Computed values

With DFT-PBE, we obtain for the (110) surface of CaV2O6 in C2/m (6.9 Å film) a mean distance to the closest neighbouring atom of 1.761 Å, a geometric slab thickness excluding atomic radii of 5.844 Å and a shortest interatomic distance d_min of 1.646 Å.
Calculations on Sb substituting for Se (site 2 of 2) in In4TeSe2S in P3m1 (1 in 8) with PBE+D3(BJ) (remark: doubtful) yield a total spin magnetic moment of the cell of 0.450 μ_B and a maximum spin magnetic moment on a single atom of 0.040 μ_B.
With PBEsol+U, we obtain for 1T-Li2MnO2(0001) surface (10.5 Å slab) an electron affinity of 0.6 eV.
With DFT (LDA), we obtain for nitrogen-site oxygen (site 1 of 4) in HfSi2N4 in Cc, no. 9 (1/16 substitution) (remark: doubtful) a total spin magnetic moment of the cell of 0.049 μ_B and a maximum spin magnetic moment on a single atom of 0.005 μ_B.
With DFT-PBE, we obtain for cubic gallium monophosphide(110) surface (7.8 Å slab) an electron affinity of 4.1 eV. When it is measured, the electron affinity is 3.74 eV ((110) face, photoemission ionisation energy less the band gap).
Calculations on GaAlO3 in Pmn2_1, no. 31 with MACE-MPA-0 (machine-learned potential) yield an average volume per atom of 15 Å^3/atom.
With DFT-PBE, we obtain for corundum-type diindium trioxide(0001) surface in R-3c, no. 167 (12.3 Å slab) a mean distance to the closest neighbouring atom of 2.106 Å, a geometric slab thickness excluding atomic radii of 10.12 Å and a shortest interatomic distance d_min of 2.003 Å.
Calculations on a film with its surfaces parallel to the (0001) planes of Ti (titanium) (approx. thickness 14 Å, Co instead of the outermost Ti) with DFT-PBE yield a magnetization M of 0.4 μ_B/atom.
Calculations on NiIn2(101) surface in I4/mcm, no. 140 (10.3 Å slab) with DFT-PBEsol (remark: doubtful) yield a N(E) within ~0.2 eV of EF of 0.569 states/eV per atom.
Calculations on Al2CS(11-20) surface in R-3m, no. 166 (6.4 Å slab) with DFT-PBE yield an E_surf of 1.4 J/m2.
With DFT-r2SCAN, we obtain for Hf3SiO8 in Immm, no. 71 an average volume per atom of 11 Å^3/atom.
With DFT-PBE, we obtain for neutral tungsten on the molybdenum site (site 3 of 3) in W3Mo5N8 in Cm, no. 8 (32-atom cell, chemical potentials of the pure elements) an energy of formation of 0.5 eV.
Calculations on Br substituting for Te (site 5 of 6) in InGaTe2 in P3m1 (5.56% Br) with DFT (LDA) yield a theoretical electronic gap between occupied and empty levels of 0.000 eV.
Calculations on a neutral vacancy on the tin sublattice in HfSnSi2O8 in I-4m2, no. 119 (supercell size: 48 atoms) with DFT-PBE yield a mean outward displacement of first-shell atoms from the defect site of 0.126 Å and a maximum host-atom displacement Δr_max of 0.204 Å.
Calculations on Ga2AsN in Cm, no. 8 with DFT-PBEsol yield a ΔH_mix relative to GaN (P63mc) and GaAs (P63mc) of 174.6 meV/atom.
Calculations on Al substituting for Sn in SnSi2 in I-4m2 (1 in 10) with DFT-r2SCAN yield a substitution energy of 0.3 eV.